Measurements on AlRh (Pm-3m) find a = 2.986 Å (CsCl type) and a density of 8.1 g/cm³ (X-ray). Within r2SCAN, B2 AlRh is found to have a cell parameter a of 2.978 Å, a D_calc of 8.168 g/cc, a mean nearest-neighbour distance of 2.579 Å, a shortest bond length from Rh to its first coordination sphere of 2.579 Å and a longest Rh–X distance (X = first-shell neighbor) of 2.579 Å.
Within r2SCAN, Ag2CdGeSe2Te2 (Fmm2) is found to have a cell parameter a of 8.563 Å, a unit-cell edge length b of 8.822 Å, a c-axis length of 12.40 Å, a D_calc of 5.770 g/cc and a mean nearest-neighbour distance of 2.556 Å.
NScZr (P-6m2) was studied in r2SCAN, where its cell parameter a equals 3.188 Å, its c-axis length equals 10.85 Å, its D_calc equals 5.223 g/cc and its mean nearest-neighbour distance equals 2.368 Å.
Within HSE06, Br2HfI4Tl2 (C2/m) is found to have a cell parameter a of 13.60 Å, a unit-cell edge length b of 8.206 Å, a c-axis length of 8.154 Å, a D_calc of 5.692 g/cc, a mean nearest-neighbour distance of 2.921 Å and an angle between the a and c axes of the conventional cell of 126.4 °.
F6NiSc (R-3) (pressurized to 1.5 GPa) was studied in r2SCAN, where its cell parameter a equals 4.989 Å, its c-axis length equals 13.58 Å, its D_calc equals 3.704 g/cc, its mean nearest-neighbour distance equals 1.905 Å, its shortest bond length from Sc to its first coordination sphere equals 2.016 Å and its longest Sc–X distance (X = first-shell neighbor) equals 2.016 Å.
Ag2Au4CdZn (I4/mmm) (under uniaxial strain of +3% in the [110] direction) was studied in r2SCAN (remark: doubtful: two programs disagree under PBEsol), where its cell parameter a equals 4.260 Å and its c-axis length equals 15.31 Å.
Within r2SCAN, PbSnTe2 (R-3m) is found to have a cell parameter a of 4.561 Å, a c-axis length of 44.77 Å, a D_calc of 7.180 g/cc and a mean nearest-neighbour distance of 3.217 Å.
AgErTe2 (R-3m) was studied in PBEsol (remark: doubtful), where its cell parameter a equals 4.365 Å.
Experimentally, Cu (Fm-3m) has a = 3.6 Å (fcc, 293 K) and a density of 8960 kg/m³ (at STP). fcc Cu was studied in r2SCAN, where its cell parameter a equals 3.576 Å, its D_calc equals 9.231 g/cc, its mean nearest-neighbour distance equals 2.529 Å and its smallest separation between any copper atom and another atom equals 2.529 Å.
Li2InGaSe4 (I-4) was studied in r2SCAN, where its cell parameter a equals 5.930 Å, its c-axis length equals 11.29 Å, its D_calc equals 4.301 g/cc, its mean nearest-neighbour distance equals 2.472 Å, its shortest bond length from In to its first coordination sphere equals 2.598 Å and its longest In–X distance (X = first-shell neighbor) equals 2.598 Å.
AuBiO6Sr2 (C2/m) was studied in r2SCAN, where its cell parameter a equals 11.36 Å, its unit-cell edge length b equals 5.587 Å, its c-axis length equals 5.154 Å, its D_calc equals 7.431 g/cc, its mean nearest-neighbour distance equals 2.095 Å and its angle between the a and c axes of the conventional cell equals 112.3 °.
Cl3InTl (R3) ((0001) plane strained biaxially by +1.5%) was studied in PBEsol, where its cell parameter a equals 7.664 Å, its c-axis length equals 18.31 Å, its D_calc equals 4.551 g/cc, its mean nearest-neighbour distance equals 2.711 Å, its shortest bond length from Cl to its first coordination sphere equals 2.518 Å and its longest Cl–X distance (X = first-shell neighbor) equals 2.558 Å.
When unstrained Rh3V (L1_2, Pm-3m) is measured, a = 3.795 Å. Within r2SCAN, Rh3V (Pm-3m) (under uniaxial strain of +0.75% in the [111] direction) is found to have a cell parameter a of 3.780 Å, a D_calc of 11.06 g/cc, a mean nearest-neighbour distance of 2.665 Å, a shortest bond length from Rh to its first coordination sphere of 2.665 Å, a longest Rh–X distance (X = first-shell neighbor) of 2.681 Å and an average lateral strain of -0.144 %.
Al4CuIr2Pt (C222) was studied in r2SCAN, where its cell parameter a equals 5.149 Å, its unit-cell edge length b equals 8.183 Å, its c-axis length equals 5.217 Å, its D_calc equals 11.35 g/cc and its mean nearest-neighbour distance equals 2.573 Å.
Within PBEsol, BiOSe (I4/mmm) (under uniaxial strain of +1% in the [001] direction) is found to have a cell parameter a of 3.967 Å, a c-axis length of 15.53 Å, a D_calc of 8.258 g/cc, a mean nearest-neighbour distance of 2.356 Å, a shortest bond length from Se to its first coordination sphere of 2.360 Å and a longest Se–X distance (X = first-shell neighbor) of 2.360 Å.
Sr2Ir2InSi (P4mm) was studied in r2SCAN, where its cell parameter a equals 4.348 Å, its c-axis length equals 7.732 Å, its D_calc equals 7.981 g/cc and its mean nearest-neighbour distance equals 2.715 Å.
Within r2SCAN, Au2Mg3Pt (P4/mmm) is found to have a cell parameter a of 3.183 Å, a c-axis length of 9.956 Å, a D_calc of 10.90 g/cc and a mean nearest-neighbour distance of 2.780 Å.
Experimentally, unstrained MgMoN2 (P63/mmc) has a = 2.924 Å (powder XRD). Within r2SCAN, MgMoN2 (P63/mmc) (+2% uniaxial strain along [0001]) is found to have a cell parameter a of 2.903 Å, a c-axis length of 10.74 Å, a D_calc of 6.284 g/cc, a mean nearest-neighbour distance of 2.135 Å, a shortest bond length from N to its first coordination sphere of 2.123 Å and a longest N–X distance (X = first-shell neighbor) of 2.171 Å.
Cu2Ga2ScY (P-3m1) (pressurized to 9 GPa) was studied in r2SCAN, where its cell parameter a equals 4.170 Å, its c-axis length equals 6.530 Å, its D_calc equals 6.762 g/cc, its mean nearest-neighbour distance equals 2.572 Å, its shortest bond length from Ga to its first coordination sphere equals 2.408 Å and its longest Ga–X distance (X = first-shell neighbor) equals 2.408 Å.
Within PBEsol, As2Be2LiNa (P-3m1) is found to have a cell parameter a of 3.781 Å, a c-axis length of 8.067 Å, a D_calc of 3.288 g/cc and a mean nearest-neighbour distance of 2.439 Å.
Within r2SCAN, Cd2CsP2Rb (P4mm) is found to have a cell parameter a of 4.542 Å, a c-axis length of 8.441 Å, a D_calc of 4.817 g/cc, a mean nearest-neighbour distance of 2.993 Å and a mean Cd–neighbor distance (4 nearest neighbors) of 2.735 Å.
Measurements on BeTe (zincblende, F-43m) at ambient pressure find a density of 5.09 g/cm³ (calculated density). BeTe (P4_2/mnm) (pressurized to 1 GPa) was studied in r2SCAN, where its cell parameter a equals 6.843 Å, its c-axis length equals 3.999 Å, its D_calc equals 4.846 g/cc, its mean nearest-neighbour distance equals 2.416 Å, its shortest bond length from Te to its first coordination sphere equals 2.416 Å and its longest Te–X distance (X = first-shell neighbor) equals 2.467 Å.
PdSiS3 (C2/m) was studied in r²SCAN+rVV10, where its cell parameter a equals 14.01 Å, its unit-cell edge length b equals 3.403 Å, its c-axis length equals 9.084 Å, its D_calc equals 3.696 g/cc, its mean nearest-neighbour distance equals 2.179 Å and its angle between the a and c axes of the conventional cell equals 106.8 °.
Experiment gives CuGaO2 (R-3m) a = 2.97, c = 17.17 Å (3-layer polytype, powder) and a density of 6.034 g/cm³ (X-ray). 3R-CuGaO2 was studied in r2SCAN, where its cell parameter a equals 2.966 Å, its c-axis length equals 17.15 Å, its D_calc equals 6.302 g/cc, its mean nearest-neighbour distance equals 1.884 Å, its shortest bond length from O to its first coordination sphere equals 1.850 Å and its longest O–X distance (X = first-shell neighbor) equals 1.987 Å.